DFT results

r2SCAN gives MoTi4GeSi2 in Imm2, orthorhombic ((001) plane strained biaxially by +2.4%) a theoretical bandgap energy of 0.00 eV.

BEEF-vdW gives Si3C2Sn in P3m1, trigonal (+1.5% biaxial (0001) strain at constant perpendicular cell length) a theoretical bandgap energy of 0.00 eV.

HSE06 predicts that the platinum nickel sulfide PtNi3S6 in R-3, rhombohedral (R-3 configuration, 12% heteroatomic pairs) has a theoretical bandgap energy of 0.00 eV.

LDA predicts that the magnesium zinc oxide MgZn2O3 in I-4m2, tetragonal ((110) plane strained biaxially by +1%) has a theoretical bandgap energy of 1.36 eV. Measurements on MgZn2O3 (alloy, P63mc) find a band gap of 3.99 eV (film, optical transmission).

HSEsol gives the chromium gallium carbide Cr3GaC2 in P6_3/mmc, hexagonal (ε = +1% along [11-20], all other strain components zero) a theoretical bandgap energy of 0.00 eV.

r2SCAN gives the lead magnesium selenide PbMgSe2 in C2/m, monoclinic a theoretical bandgap energy of 1.07 eV.

HSE06 predicts that Ti3VS4Te4 in P3m1, trigonal (using the VSn3S4Te4 cell parameters) has a theoretical bandgap energy of 0.00 eV.

LDA gives NaLiTlPO4 in I-4 a theoretical bandgap energy of 3.43 eV.